Calculated properties

Calculations on HfZrTi4N6 (C2/m) (+0.8% uniaxial strain along [001]) with r²SCAN yield a length of lattice vector a of 15.92 Å, a lattice parameter b of 3.076 Å, a lattice parameter c of 5.384 Å, a volumetric mass density of 7.300 g/cm³, a mean nearest-neighbour distance of 2.158 Å and a min. Zr–1NN distance of 2.245 Å. Calculations on Fe2GaSb (P2_1) with GGA-PBE yield a length of lattice vector a of 4.862 Å, a lattice parameter b of 4.927 Å, a lattice parameter c of 4.893 Å, a volumetric mass density of 8.591 g/cm³, a mean nearest-neighbour distance of 2.497 Å and a β angle of the conventional unit cell of 90.50 °. With GGA-PBEsol, we obtain for PdCoNi6 (R-3m) a length of lattice vector a of 3.966 Å, a lattice parameter c of 19.50 Å, a volumetric mass density of 9.701 g/cm³, a mean nearest-neighbour distance of 2.371 Å, a min. Ni–1NN distance of 2.337 Å and a distance from Ni to its farthest first-shell neighbor of 2.930 Å. Calculations on HfPtSe4 (P2/m) with r2SCAN+D3(BJ) yield a length of lattice vector a of 6.066 Å, a lattice parameter b of 3.736 Å, a lattice parameter c of 6.186 Å, a volumetric mass density of 8.170 g/cm³, a mean nearest-neighbour distance of 2.564 Å and a β angle of the conventional unit cell of 91.56 °. Calculations on LuCu4Al8 (I4/mmm) with r²SCAN yield a length of lattice vector a of 8.710 Å, a lattice parameter c of 5.059 Å, a volumetric mass density of 5.581 g/cm³, a mean nearest-neighbour distance of 2.607 Å, a min. Al–1NN distance of 2.534 Å and a distance from Al to its farthest first-shell neighbor of 3.162 Å. Calculations on Fe7CoNi6 (P4/mmm) (+2.4% uniaxial strain along [001]) with GGA-PBEsol yield a length of lattice vector a of 2.442 Å, a lattice parameter c of 25.32 Å, a volumetric mass density of 8.815 g/cm³, a mean nearest-neighbour distance of 2.442 Å, a min. Co–1NN distance of 2.442 Å and a distance from Co to its farthest first-shell neighbor of 2.500 Å. With r²SCAN, we obtain for TaRuS4 (P2_1/c) (pressure: 5 GPa) a length of lattice vector a of 5.883 Å, a lattice parameter b of 5.744 Å, a lattice parameter c of 5.796 Å, a volumetric mass density of 6.957 g/cm³, a mean nearest-neighbour distance of 2.358 Å and a min. Ta–1NN distance of 2.413 Å. Calculations on SrGa2 (P6/mmm) (-4.5% uniaxial strain along [1-100]) with r²SCAN yield a length of lattice vector a of 4.175 Å, a lattice parameter c of 4.813 Å, a volumetric mass density of 5.052 g/cm³, a mean nearest-neighbour distance of 2.731 Å, a min. Ga–1NN distance of 2.412 Å and a distance from Ga to its farthest first-shell neighbor of 2.462 Å. In experiments on unstrained SrGa2 (AlB2 type, P6/mmm), a = 4.344, c = 4.732 Å. Calculations on CuAu-ordered Ga2PAs with GGA-PBEsol yield a length of lattice vector a of 3.923 Å, a lattice parameter c of 5.545 Å, a volumetric mass density of 4.775 g/cm³, a mean nearest-neighbour distance of 2.388 Å, a min. As–1NN distance of 2.431 Å and a distance from As to its farthest first-shell neighbor of 2.431 Å. With PBE+U, we obtain for MnNbVO6 (R3) a length of lattice vector a of 10.24 Å and a lattice parameter c of 11.76 Å. Calculations on Tm2CoB4 (Ibam) with GGA-PBE yield a length of lattice vector a of 7.630 Å, a lattice parameter b of 10.43 Å and a lattice parameter c of 5.041 Å. Calculations on a two-dimensional crystal of InTe with GGA-PBE yield a length of lattice vector a of 4.375 Å, a mean nearest-neighbour distance of 2.851 Å, a thickness d from the bottommost to the topmost atom of 5.600 Å, a min. In–1NN distance of 2.820 Å and a distance from In to its farthest first-shell neighbor of 2.883 Å. Calculations on Ru5Cu2Al7 (P4/mmm) with r²SCAN yield a length of lattice vector a of 3.021 Å, a lattice parameter c of 20.21 Å, a volumetric mass density of 7.392 g/cm³, a mean nearest-neighbour distance of 2.556 Å, a min. Ru–1NN distance of 2.508 Å and a distance from Ru to its farthest first-shell neighbor of 3.021 Å. Calculations on GaN ((11-20) in-plane biaxial strain of +1.2%) with GGA-PBEsol yield a length of lattice vector a of 3.205 Å, a lattice parameter c of 5.246 Å, a volumetric mass density of 6.019 g/cm³, a mean nearest-neighbour distance of 1.952 Å, a min. Ga–1NN distance of 1.952 Å and a distance from Ga to its farthest first-shell neighbor of 1.968 Å. When GaN (wurtzite, P63mc) is measured, a = 3.189, c = 5.186 Å (single crystal, 5e+19 carriers per cm³, 298 K, platelets grown at high pressure, high free-electron concentration, X-ray diffraction). When unstrained GaN (hexagonal, P63mc) is measured, the density is 6.1 g/cm³ (293 K). Calculations on In2AlAs2Sb (P3m1) with GGA-PBEsol yield a length of lattice vector a of 4.304 Å, a lattice parameter c of 10.58 Å, a volumetric mass density of 5.171 g/cm³ and a mean nearest-neighbour distance of 2.582 Å. With GGA-PBE, we obtain for Mg2CaHgO4 (R3m) a length of lattice vector a of 3.226 Å, a lattice parameter c of 32.09 Å, a volumetric mass density of 6.085 g/cm³ and a mean nearest-neighbour distance of 2.251 Å. Calculations on GdNiPb (Pnma) with PBE+U yield a length of lattice vector a of 7.303 Å, a lattice parameter b of 4.586 Å and a lattice parameter c of 7.857 Å. Calculations on IrRhPd2 (C2/m) (-3% [001] uniaxial strain) with GGA-PBEsol yield a length of lattice vector a of 9.042 Å, a lattice parameter b of 2.753 Å, a lattice parameter c of 4.558 Å, a volumetric mass density of 15.12 g/cm³, a mean nearest-neighbour distance of 2.660 Å and a min. Pd–1NN distance of 2.658 Å. Calculations on W2RuFe3 (Ama2) (-0.5% biaxial strain in the (010) plane) with GGA-PBEsol yield a length of lattice vector a of 7.689 Å, a lattice parameter b of 8.184 Å, a lattice parameter c of 4.734 Å, a volumetric mass density of 14.19 g/cm³, a mean nearest-neighbour distance of 2.443 Å and a min. W–1NN distance of 2.705 Å. Calculations on Ga3PO7 (R3m) ((0001) in-plane biaxial strain of +3%) with GGA-PBE yield a length of lattice vector a of 8.265 Å, a lattice parameter c of 6.650 Å, a volumetric mass density of 4.458 g/cm³, a mean nearest-neighbour distance of 1.749 Å, a min. O–1NN distance of 1.534 Å and a distance from O to its farthest first-shell neighbor of 1.939 Å. When unstrained Ga3PO7 (R3m) is measured, a = 7.885, c = 6.727 Å (293 K, diffraction) and the density is 4.807 g/cm³ (single crystal, 293 K, X-ray density, single-crystal XRD). With r²SCAN, we obtain for rock-salt TiC (Fm-3m) (pressure: 6 GPa) a length of lattice vector a of 4.301 Å, a volumetric mass density of 4.998 g/cm³, a mean nearest-neighbour distance of 2.151 Å, a min. Ti–1NN distance of 2.151 Å, a distance from Ti to its farthest first-shell neighbor of 2.151 Å and a ΔV/V0 of -2.179 %. In experiments on TiC (Fm-3m) at ambient pressure, a = 4.32 Å. In experiments on TiC (cubic, Fm-3m) at ambient pressure, the density is 4.92 g/cm³ (theoretical). With GGA-PBE, we obtain for Li2CoMn3O8 (R-3m) a length of lattice vector a of 5.737 Å, a lattice parameter c of 14.14 Å, a volumetric mass density of 4.519 g/cm³ and a mean nearest-neighbour distance of 1.930 Å. With GGA-PBE, we obtain for CdZn3Te4 (P3m1) a length of lattice vector a of 4.432 Å, a lattice parameter c of 14.65 Å, a volumetric mass density of 5.456 g/cm³ and a mean nearest-neighbour distance of 2.699 Å. Calculations on a two-dimensional crystal of GeSSe with GGA-PBE yield a length of lattice vector a of 3.540 Å, a mean nearest-neighbour distance of 2.495 Å, a thickness d from the bottommost to the topmost atom of 2.908 Å, a min. Se–1NN distance of 2.553 Å and a distance from Se to its farthest first-shell neighbor of 2.553 Å.